DFT results

At the DFT-LDA level, SnHfSe4 in R-3m, rhombohedral (at 6 GPa) shows a N(E) within ~0.2 eV of E_F of 0.524 states/eV per atom. At the GGA-PBE level, Sr5Ni14B10 in Fmmm shows a heat of formation of -0.18 eV/atom. At the GGA-PBEsol level, ZnGeAl in P4mm (on the lattice of ZnLiAl) (remark: doubtful) shows a N(E) within ~0.2 eV of E_F of 0.378 states/eV per atom and an average band velocity magnitude at E_F of 10.46 10⁵ m/s. According to GGA-PBE, CuGeAs in F-43m, cubic has an atomic volume of 18.4 Å^3/atom. According to r2SCAN+D3(BJ), a freestanding sheet of CaCl2 (-3% in-plane uniaxial strain perpendicular to the shortest lattice vector) has an E_vac − E_CBM of 2.26 eV. At the MACE-MPA-0 (machine-learned potential) level, WC-type NbN (+1% [0001] uniaxial strain, lateral dimensions fixed) shows a lowest zone-center optical phonon frequency (negative if imaginary) of 512.2 cm-1. At the GGA-PBEsol level, AlCuNi in F-43m, cubic (in the unit cell of RuCuAl) shows a calculated band gap E_g of 0.00 eV. According to PET-OMat-S (machine-learned potential), Cu2NiCo in P3m1, trigonal has a heat of formation of 0.05 eV/atom. At the r²SCAN level, TaYO4 in P-4m2, tetragonal shows an atomic volume of 11.4 Å^3/atom. When TaYO4 (P2/c) is measured, the volume is 12.22 Å³/atom (diffraction). At the MACE-MPA-0 (machine-learned potential) level, YSc2In2N5 in Imm2 shows a lowest zone-center optical phonon frequency (negative if imaginary) of 89.17 cm-1. At the MACE-MPA-0 (machine-learned potential) level, Ti2TaCN2 in P3m1, trigonal shows a VRH shear modulus G of 88.90 GPa, an aggregate Young's modulus Y (VRH) of 240.9 GPa, a C11 of 495.8 GPa, a C12 of 181.4 GPa, a C13 of 128.7 GPa and a C33 of 623.9 GPa. According to GGA-PBE, Pt2Si3 in P63/mmc, hexagonal (biaxial ε_∥ = +0.8%, (0001) plane) has an a of 3.970 Å, a c lattice constant of 12.04 Å, a ρ of 9.588 g/cm^3, a mean nearest-neighbor separation of 2.487 Å, a shortest Si–neighbor distance in the first coordination shell of 2.442 Å and a largest Si–ligand distance in the first coordination shell of 2.667 Å. As measured, Pt2Si3 (P63/mmc) has a = 3.841, c = 11.924 Å (film, X-ray diffraction). At the GGA-PBEsol level, NbHf2FeO8 in Cmm2, orthorhombic shows a ρ of 7.489 g/cm^3, a mean nearest-neighbor separation of 1.996 Å, an a of 6.688 Å, a b-axis length of 6.749 Å, a c lattice constant of 6.227 Å and a mean Fe-site bond distance (CN = 6) of 2.034 Å. At the GGA-PBE level, ZrNb3Si4 in Pm shows a heat of formation of -0.65 eV/atom. According to GGA-PBE, C15 Zn2Mg in Fd-3m, cubic (relaxed from the R32 structure) has a N(E) within ~0.2 eV of E_F of 0.247 states/eV per atom and an E − E(P63/mmc) of 2.00 meV atom⁻¹. At the r²SCAN level, ordered Hf0.25Zr0.5Ti0.25O2 in I-42m, tetragonal (+1.5% [110] uniaxial strain) shows an atomic volume of 11.0 Å^3/atom. According to GFN1-xTB (tight binding), Sn2CSi5 in Pm (remark: without LO-TO splitting) has a maximum zone-center phonon frequency (no LO-TO splitting) of 653 cm-1. At the WC level, a sheet of Tl2S shows an in-plane ⟨Y_2D⟩ of 13.44 N/m. At the GW (G0W0 from PBE) level, ZnSiN2 in R-3m, rhombohedral shows a calculated lowest direct band-gap energy E_dir of 4.035 eV. According to GGA-PBE, Al3Co in P4/mmm, tetragonal has a lowest zone-center optical phonon frequency (negative if imaginary) of 89.97 cm-1. At the GGA-PBE level, CoAl in R-3m shows an atomic volume of 12.4 Å^3/atom. At the PBE+U level, MnCrP2O8 in P21/m, monoclinic shows a heat of formation of -2.50 eV/atom. At the MS2 level, Hf2BiKO6 in P4/mmm, tetragonal shows a calculated band gap E_g of 2.37 eV. According to RPBE, RbSe4I in F-43m, cubic (remark: without LO-TO splitting) has a maximum zone-center phonon frequency (no LO-TO splitting) of 172 cm-1. According to GGA-PBE, K2MgPbO4 in F-43m has a calculated lowest direct band-gap energy E_dir of 1.196 eV. According to r2SCAN+D3(BJ), Cs2SiF6 in Fm-3m, cubic has a conduction-band effective mass of 0.51 m₀. At the r²SCAN level, CuPbF6 in P-1 shows a largest on-site spin moment of 0.855 μ_B. According to r2SCAN+D3(BJ), CdLiH2 in P4/mmm, tetragonal (at 2.5 GPa) has an atomic volume of 10.9 Å^3/atom. At the GGA-PBEsol level, NbBa2AlO6 in P4/mmm, tetragonal shows a ρ of 6.423 g/cm^3, a mean nearest-neighbor separation of 2.125 Å, an a of 3.994 Å, a c lattice constant of 7.950 Å and a mean Al-site bond distance (CN = 6) of 2.002 Å. At the r²SCAN level, CrAuO2 in C2/m, monoclinic shows a largest on-site spin moment of 2.805 μ_B. According to GGA-PBEsol, MgGeN2 in P3m1, trigonal (biaxial ε_∥ = -1%, (0001) plane) (remark: doubtful: the gap is so narrow that the bands may be inverted) has a conduction-band effective mass of 0.13 m₀. At the r²SCAN level, ordered K1.5Na0.5SeO4 in P-3m1, trigonal (in the unit cell of K3NaS2O8) shows a C33 of 129.5 GPa, a C44 of 22.61 GPa, a Hill-averaged Poisson ratio of 0.272, a polycrystalline longitudinal sound velocity of 5.127 km/s, a S-wave velocity of the polycrystalline material of 2.868 km/s and an elastic-constant Debye temperature T_D of 390.2 K.